1. B3 aluminum monophosphide(110) surface, 17.4 Å film: HSE03 calculated band gap 1.70 eV [experimental value: bulk AlP (F-43m): band gap = 2.45 eV (300 K)]
2. ditantalum pentoxide (Ta₂O₅) (space group Cmmm), (010) surface, 6.6 Å film: PBE0@PBE calculated band gap 4.40 eV [experimental value: bulk Ta2O5 (phase not stated): band gap = 4.0 eV (approximate)]
3. ferruccite (NaBF4) (space group Cmcm), (001) surface, 3.4 Å film: r2SCAN calculated band gap 8.59 eV
4. hexagonal cadmium(II) telluride(101̄0) surface, 8.1 Å film: PBEsol+D3(BJ) calculated band gap 1.32 eV [experimental value: CdTe (P63mc): band gap = 1.47 eV (film, UV-Vis absorption)]
5. BAlN₂(100) surface (space group Pmn2₁), 4.2 Å film: PBE0@PBE calculated band gap 4.25 eV
6. Mg₂CdZn₃O₆ (space group P31m): HSE06@PBE calculated band gap 2.98 eV
7. Ca3CdO4 (space group P4/mmm): HSE06 calculated band gap 3.28 eV
8. InTaS₂Se₂ (space group Pm), nanosheet, 1 layer: PBE+D3(BJ) calculated band gap 0.28 eV
9. silver monochloride (AgCl), (001) thin film, about 11 Å thick, with K for the outermost Ag: PBE0@PBE calculated band gap 3.76 eV
10. hafnium(IV) silicate (HfSiO₄) (space group P2₁/c): HSE06@PBE calculated band gap 4.98 eV [experimental value: HfSiO4 (amorphous): band gap = 6.0 eV]
11. Hf₃TiS₈ (space group P3̄m1): HSE06 calculated band gap 1.12 eV
12. CuInTe2 (space group P-4m2): PBE+D3(BJ) calculated band gap 0.00 eV [experimental value: CuInTe2 (I-42d): band gap = 0.97 eV (single crystal, 300 K, direct, n-type, In-annealed, optical absorption)]